Ca3S2Se [Immm] | r2SCAN | directional harmonic mean hole mass ⟨1/m<sub>h</sub>*⟩⁻¹ 0.535 m_0 | Voigt–Reuss–Hill shear modulus 40.46 GPa | modulus of elasticity (Hill average) 98.45 GPa | VRH Poisson's ratio 0.216 | polycrystalline longitudinal elastic wave velocity v<sub>l</sub> 6.094 km/s
monoclinic Cd<sub>3</sub>Zn<sub>3</sub>S<sub>2</sub>Te<sub>4</sub> [Cm, no. 8], (001) biaxial strain, ε = +1.5% | Stillinger-Weber (force field) (remark: without LO-TO splitting) | highest-frequency Γ mode without LO–TO splitting 393 cm-1
3R-gallium(II) selenide, -2% uniaxial deformation along [1-100] | r2SCAN+D3(BJ) | lowest zone-centre optic mode frequency (negative when imaginary) 58.83 cm-1
triclinic Ag<sub>2</sub>InAlTe<sub>2</sub>Se<sub>2</sub> [P1, no. 1] | PBEsol | calculated band-gap energy 0.46 eV
orthorhombic BaGa<sub>2</sub>Se<sub>2</sub>Te<sub>2</sub> [Cccm, no. 66] | r2SCAN (remark: without LO-TO splitting) | highest-frequency Γ mode without LO–TO splitting 263 cm-1
monoclinic WMo<sub>2</sub>STe<sub>3</sub>Se<sub>2</sub> [Cm, no. 8], +3% biaxial strain in (001), no Poisson relaxation | rVV10 | calculated lowest direct band-gap energy E<sub>dir</sub> 0.983 eV
SnSi3Ge6 [Cm], at 4 GPa | r2SCAN | calculated band-gap energy 0.52 eV
tetragonal Pd<sub>3</sub>CoAg<sub>2</sub> [P4/mmm, no. 123] | PBEsol+SOC | electronic DOS in a window of about ±0.4 eV centered on the Fermi energy 0.831 states/eV per atom | maximum site-projected spin moment 2.038 Bohr magnetons | highest atom-resolved orbital moment m<sub>L</sub> in absolute value 0.119 Bohr magnetons
monoclinic PbCdSn<sub>2</sub>Se<sub>4</sub> [C2/m, no. 12] | HSE06 | volume per atom 26.9 Å^3/atom
tetragonal IrNiSi [P4<sub>2</sub>/mmc, no. 131] | r2SCAN | electronic DOS in a window of about ±0.2 eV centered on the Fermi energy 0.416 states/eV per atom | ħω_p (directional average) 6.172 eV | ab-plane unscreened plasma frequency 6.496 eV | Drude plasma frequency for light polarized along c 5.467 eV | mean ρ<sub>0</sub> × λ over crystal directions 10.40 10⁻¹⁶ Ω m² | bulk resistivity × MFP, basal plane 9.575 10⁻¹⁶ Ω m²
cubic IrRhZnGa [F-43m, no. 216], (110) biaxial strain, ε = -1.5% | HSE06 | electronic DOS in a window of about ±0.2 eV centered on the Fermi energy 0.188 states/eV per atom | ⟨v<sub>F</sub>⟩ 11.79 10⁵ m/s | E<sub>strained</sub> − E<sub>unstrained</sub> 8.332 meV atom⁻¹ | half-trace of the in-plane stress tensor (compression negative) -6.842 GPa
tetragonal Y<sub>2</sub>AsN [P4/mmm, no. 123], at 5 gigapascals | LDA | lowest zone-centre optic mode frequency (negative when imaginary) -147.2 cm-1
L12 NbRh<sub>3</sub> | HISS | calculated band-gap energy 0.00 eV
B1 zirconium mononitride, uniaxial [001] strain of +2.4%, laterally clamped | r2SCAN | electronic DOS in a window of about ±0.2 eV centered on the Fermi energy 0.335 states/eV per atom | ⟨v<sub>F</sub>⟩ 10.05 10⁵ m/s | ħω_p (directional average) 8.750 eV | ab-plane unscreened plasma frequency 8.836 eV | Drude plasma frequency for light polarized along c 8.573 eV | mean ρ<sub>0</sub> × λ over crystal directions 6.790 10⁻¹⁶ Ω m²; vs measured: ZrN (Fm-3m): plasma energy 8.08 eV (film, Drude-Lorentz fit to a published dielectric function), plasma energy 7.35 eV (film, 295 K, Drude-Lorentz fit to published optical spectra), plasma energy 8.07 eV (film, 295 K, Drude-Lorentz fit to published optical spectra)
La2AlSbTe6 [Cm] | rVV10 | volume per atom 36.8 Å^3/atom
InGaSe3 [P63/mmc] | r2SCAN | ΔE<sub>f</sub> -0.51 eV/atom